First-principles data

DFT (r2SCAN) gives Al6N2P3Sb in Pm an average volume per atom of 17.5 Å³/atom.

MS-B86bl gives Ga4N2PAs in Cm (+3.38% shear, axes [010] and [100]) a calculated bandgap of 0.00 eV.

DFT (PBEsol) gives Mg3YTe4 in Cmmm a DOS near EF (about ±0.2 eV) of 0.366 states/eV per atom.

vdW-DF gives LaH2Br in R-3m a directionally averaged hole effective mass (harmonic mean) of 0.628 m_e.

SevenNet-l3i5 (machine-learned potential) predicts that MoPd3Si2 in P4/mmm has an average volume per atom of 14.5 Å³/atom.

PET-OMat-S (machine-learned potential) gives TiRhCoGa in I-4m2 an average volume per atom of 13.5 Å³/atom.

r2SCAN+rVV10 predicts that chromous sulfide in P6_3/mmc (remark: not the ground state; doubtful) has an average vF of 2.889 10⁵ m/s.

SevenNet-l3i5 (machine-learned potential) predicts that YC in P63/mmc has an average volume per atom of 16.8 Å³/atom.

DFT (r2SCAN) predicts that Pb7S2Se2Te3 in C2/m has a unit-cell edge length a of 19.46 Å, a length of lattice vector b of 4.423 Å, a c of 10.83 Å, a density ρ of 7.887 g/cm^3, an average nearest-neighbor distance of 3.056 Å and a β (conventional cell) of 111.8 degrees.

DFT (r2SCAN) predicts that Sr6AlInO2 in Fm-3m (+0.75% biaxial strain parallel to (001)) has a DOS near EF (about ±0.2 eV) of 0.852 states/eV per atom, an energy difference ΔE with respect to the unstrained lattice of 0.316 meV per atom and a mean in-plane stress σ∥ (positive = tensile) of 0.305 GPa.

HSE12s predicts that MnCo3 in P-6m2 (same cell size and shape as WCo3) has a magnetic moment of 2.60 Bohr magnetons per atom. Measurements on unstrained Co0.75Mn0.25 (alloy, Fm-3m) find a saturation moment per atom of 0.5 μB (magnetisation).

DFT (r2SCAN) predicts that InGa3Al4As8 in R3m has an E_f of -0.52 eV per atom.